orthorhombic calcium dioxide (CaO2) (Cmcm), on the lattice of SrO2
functional: MGGAC
computed Eg (direct): 3.577 eV

SrMg3SnN4 (Cm)
functional: optB86b-vdW
computed Eg (direct): 1.064 eV

InAlB2P4 (Pmm2)
functional: r2SCANh
computed Eg (direct): 1.209 eV

Li3VO4 (C2/m), on the lattice of Li3TaO4
functional: HSE06 hybrid DFT
computed Eg (direct): 2.804 eV
measured: unstrained Li3VO4 (Pmn21): optical gap 3.87 eV (single crystal, UV-visible transmission edge)

tetragonal rhenium nitride tetrachloride (ReNCl4) (I4), at 6 GPa
functional: HISS
computed Eg (direct): 2.258 eV

tetragonal Ca2KRbSb2 (P4mm)
functional: DD-RSH-CAM
computed Eg (direct): 2.497 eV

monoclinic Ge2STe3 (Cm), +1.6% biaxial strain in the (001) plane
functional: MS-B86bl
remark: doubtful: a label or description may not fit the structure that was computed
computed Eg (direct): 0.500 eV

orthorhombic AlIn3As2Sb2 (Pmm2)
functional: HSE06 hybrid DFT
computed Eg (direct): 0.568 eV

MgIn2GeN4 (I-42m)
functional: DFT (PBEsol)
computed Eg (direct): 0.850 eV

CuAu-ordered CuInS2 (P-4m2), -1% biaxial strain in the (001) plane
functional: HSE06 hybrid DFT
computed Eg (direct): 1.227 eV
strain-induced change in total energy: 1.113 meV per atom
average in-plane normal stress (+ tensile, − compressive): -0.833 GPa
measured: unstrained CuInS2 (chalcopyrite, I-42d): band gap 1.55 eV (direct)

monoclinic Al2Cs2P2S (C2/m)
functional: r2SCAN meta-GGA
computed Eg (direct): 2.435 eV

tetragonal InGaAg2S4 (I-4)
functional: PBEsol0
computed Eg (direct): 2.385 eV

CdTe (R3m)
functional: DD-RSH-CAM
computed Eg (direct): 1.849 eV
measured: CdTe (F-43m): band gap 1.45 eV (bulk)

tetragonal AlGaScN3 (I4mm), +4.5% biaxial strain in the (110) plane, other dimensions held
functional: PBE0
computed Eg (direct): 2.852 eV

PbMg3SeTe3 (P3m1), on the lattice of HgMg3SeTe3
functional: DFT-LDA
computed Eg (direct): 1.590 eV

rhombohedral Ga2In3AsP4 (R3m)
functional: HSE06 hybrid DFT
computed Eg (direct): 0.934 eV